Fe7Mn (Fm-3m) by r2SCAN meta-GGA (remark: doubtful: two programs disagree under PBEsol) -> a 7.361 Å, avg. NN distance rNN 2.603 Å
Ru4NiPdAl4 (Amm2) by r2SCAN meta-GGA -> density of states N(E) averaged over approximately EF ± 0.2 eV 1.009 states/eV per atom
CdCa2S3 (Immm) by r2SCAN meta-GGA (remark: without LO-TO splitting) -> highest phonon wavenumber at q = 0 (without LO–TO splitting) 423 cm^-1
Sr4CdO5 (I4/mmm) by r2SCAN0+SOC -> calculated energy band gap 4.15 eV
Zr3Sb2O3 (Cmcm) by HSE06 hybrid DFT (remark: doubtful: it includes the strain energy of another functional's geometry) -> E_form -1.84 eV/atom
IrLiRb2Br6 (P-3m1) by rev-vdW-DF2 -> E_form -1.40 eV/atom
ZnO (I4/m) by DFT (PBEsol) (remark: without LO-TO splitting) -> highest phonon wavenumber at q = 0 (without LO–TO splitting) 635 cm^-1; vs lab value: ZnO (P63mc): highest zone-centre phonon = 551.7 cm⁻¹ (single crystal, 10 K, inelastic neutron scattering)
Al2Cu3Ag2 (C2/m) by HSE06 hybrid DFT -> θD^el 319.3 K
ZrSi2C3 (P3m1) by r2SCAN meta-GGA -> V/N 12.3 Å3/atom
Be4Te3Se (Amm2) by r2SCAN+D3(BJ)-ATM (remark: without LO-TO splitting) -> highest phonon wavenumber at q = 0 (without LO–TO splitting) 529 cm^-1
Sc6SiGeC2 (Fm-3m) by v2-sregTM -> calculated energy band gap 0.00 eV
RbLi2BiBrCl5 (P1) by DFT (PBEsol) (remark: doubtful) -> hole effective mass (harmonic mean over directions) 2.244 m_e